First-principles data

DFT-PBEsol run on ZrRhCuSi₂ in #119, neutral zirconium antisite on the rhodium site (Zr_Rh), 25-atom cell finished: DOS within ~0.4 eV of EF = 0.466 states/eV per atom
hybrid DFT (HSE06) run on SnPt3S2Se6, neutral Se vacancy (site 2 of 6) in a sheet, 36-atom cell, from the pure elements finished: formation energy = 2.18 eV
hybrid DFT (HSE06) run on V₅Ga₃(100) slab in #119, 3.6 Å film finished: DOS within ~0.2 eV of EF = 0.352 states/eV per atom
hybrid DFT (HSE06) run on La₂RhSn₄ in #38 finished: calculated band gap = 0.00 eV
PET-OMAD-S (machine-learned potential) run on YNiAu in #14, indium atom occupying a gold lattice site (In_Au), 1 in 8 finished: substitutional energy = 0.45 eV
MACE-MPA-0 (machine-learned potential) run on TaNi₅(110) slab in #12, 12.8 Å film finished: surface formation energy = 2.63 J/m2
DFT (r2SCAN) run on BaSrCuGe(11-20) slab in #160, 10.8 Å film finished: average nearest-neighbor distance = 2.795 Å, geometric slab thickness excluding atomic radii = 9.327 Å, separation of the closest pair of atoms = 2.387 Å
DFT (r2SCAN) run on MgAu₃Zn₄ in #12 finished: volume = 15.7 Å3/atom
DFT (r2SCAN) run on Pt₂GeSn in #59, neutral platinum antisite on the tin site (Pt_Sn), 32-atom cell, from the pure elements finished: formation energy = 1.35 eV
PET-OMat-S (machine-learned potential) run on TaNb7N8 in P-6m2 finished: volume = 10.9 Å3/atom
DFT (r2SCAN) run on CoB in I41/amd, (110) surface, 4.1 Å film finished: DOS within ~0.2 eV of EF = 0.554 states/eV per atom
PET-MAD-S 1.6 (machine-learned potential) run on Zr₂Pd₂Ag₂InAl in #115, neutral aluminum antisite on the zirconium site (Al_Zr) (14-fold site), 32-atom cell, from the pure elements finished: formation energy = 0.77 eV
r2SCAN+SOC run on SrW₄O₁₂ in #229 finished: DOS within ~0.4 eV of EF = 0.143 states/eV per atom
DFT-PBEsol run on SiO₂ in #12 finished: formation enthalpy = -2.84 eV atom⁻¹; vs experimental value: SiO2 (alpha quartz, P3121): formation enthalpy = -910.94 kJ/mol
HSE12+SOC run on Ti₂NbB₄(010) slab in #71, 8.1 Å film finished: DOS within ~0.2 eV of EF = 0.219 states/eV per atom
hybrid DFT (HSE06) run on InAl4As3Sb2 in Imm2, (100) surface, 8.4 Å film finished: calculated minimum direct band gap = 1.762 eV
hybrid DFT (HSE06) run on Pt2Cu in Cmcm, (100) surface, 3.8 Å film finished: DOS within ~0.2 eV of EF = 0.721 states/eV per atom
DFT (LDA) run on MgGeO₃ ilmenite, phosphorus atom occupying a magnesium lattice site (P_Mg), 1 in 8 finished: calculated maximum bandgap in the neighbourhood of the Fermi energy = 1.637 eV, calculated occupied-unoccupied gap = 0.068 eV; vs experimental value: undoped MgGeO3 (Pbca): optical gap = 5.68 eV (polycrystal, 295 K, diffuse reflectance)
BLYP run on Ti₆BP₂(10-10) slab in #189, 5.6 Å film finished: workfunction = 2.99 eV
RPA@r2SCAN run on TaAg in #221 finished: mixing enthalpy (reference states: Ta and Ag, both in space group Im-3m) = 596.0 meV atom⁻¹
hybrid DFT (HSE06) run on Sr3NbAl2O9 in P-3m1, neutral Nb-on-Al antisite, 45-atom cell finished: DOS within ~0.4 eV of EF = 0.213 states/eV per atom
hybrid DFT (HSE06) run on double perovskite Ca₂AlTaO₆ finished: calculated minimum direct band gap = 5.996 eV
hybrid DFT (HSE06) run on Ga3Al2N3P2 in R3m, (11-20) surface, 5.1 Å film finished: IP = 5.58 eV
r2SCAN-L run on Rb₂PdO₂ in #36 finished: electron effective mass m* = 2.49 m0